Calculated properties

Ruddlesden-Popper Ba₂SnO₄ (I4/mmm) by GGA-PBEsol → volume 16 Å³ per atom [experimental value: volume = 16.17 Å³/atom (diffraction)]
SnPb5SeTe2S3 (Pm) by HSE06 hybrid DFT → volume 31 Å³ per atom
NbMoSe3Te (Pmn21) by rVV10 → volume 23 Å³ per atom
scheelite-type LuVO4 (I41/a) by CHGNet 0.3.0 (machine-learned potential) → volume 12 Å³ per atom [experimental value: LuVO4 (I41/amd): volume = 12.80 Å³/atom (298 K, diffraction)]
V5Ir (Cmmm) by r2SCAN meta-GGA → volume 13 Å³ per atom
ordered ZrMo₀.₅W₀.₅Si (C2/m) by r2SCAN meta-GGA → volume 17 Å³ per atom
ilmenite-type ZnSiO₃ (R3̄) by PBEsol+U → volume 9 Å³ per atom [experimental value: ZnSiO3 (C2/c): volume = 11.05 Å³/atom (diffraction)]
NbMoHf2O8 (C222) by r2SCAN meta-GGA → volume 14 Å³ per atom
ordered CsCuCdSe₀.₅S₁.₅ (Cm) by GGA-PBEsol → volume 27 Å³ per atom
Pt₂AgGa₂ (P4/mbm) by GGA-PBEsol → volume 15 Å³ per atom
Sc₃CoAg₂ (Cmmm) by SevenNet-l3i5 (machine-learned potential) → volume 19 Å³ per atom
monoclinic wolframite ScNbO₄ by SevenNet-l3i5 (machine-learned potential) → volume 12 Å³ per atom
Hf₃PdCu₂Zn₃ (P6̄2m) by SevenNet-0 (machine-learned potential) → volume 16 Å³ per atom
CuAl2-type In₂Cu by MACE-MPA-0 (machine-learned potential) → volume 20 Å³ per atom
Mg₂Pb₃S₃Se₂ (R3m) by PET-OMAD-S (machine-learned potential) → volume 23 Å³ per atom
ordered ZnS₀.₅Se₀.₅ (Pmc2₁) by GGA-PBEsol → volume 21 Å³ per atom
LiFeSn₂O₆ (R3) by r2SCAN meta-GGA → volume 11 Å³ per atom
HfPd6Zn5 (Cmmm) by GGA-PBEsol → volume 14 Å³ per atom
LaSiO3F (P-62m) by GGA-PBEsol → volume 14 Å³ per atom [experimental value: LaSiO3F (P-62c): volume = 13.15 Å³/atom (diffraction)]
ordered Hf₁.₂₅Zr₀.₇₅N (Cm) by GGA-PBEsol → volume 15 Å³ per atom
Y2ZnAl (Fm-3m) by GGA-PBEsol → volume 22 Å³ per atom
LaPtNi₃Pd (Imma) by MACE-MPA-0 (machine-learned potential) → volume 16 Å³ per atom
Cd₆SO₅ (R3) by r2SCAN meta-GGA → volume 18 Å³ per atom
FrRbK₂Br₂Cl₂ (P2/m) by HSE06 hybrid DFT → volume 39 Å³ per atom
BaEuTi₂O₅ (I4mm) by MACE-MPA-0 (machine-learned potential) → volume 14 Å³ per atom
Ga₃NPAs (Imm2) by GGA-PBEsol → volume 18 Å³ per atom
InS (Cmcm) by PET-OMat-S+D3(BJ) (machine-learned potential) → volume 26 Å³ per atom [experimental value: InS (Pnnm): volume = 23.29 Å³/atom (diffraction)]
Ba₂Y₂Te₃SeH₂ (Fmmm) by HSE06 hybrid DFT → volume 30 Å³ per atom
Ba₂TiS₃Se (Immm) by GGA-PBEsol → volume 26 Å³ per atom
Ag₃Cu (P4/mmm) by EAM (force field) → volume 16 Å³ per atom
CaMgS2 (Cmcm) by r2SCAN meta-GGA → volume 22 Å³ per atom
IrPdPtAgO₆ (R3) by HSE06 hybrid DFT → volume 11 Å³ per atom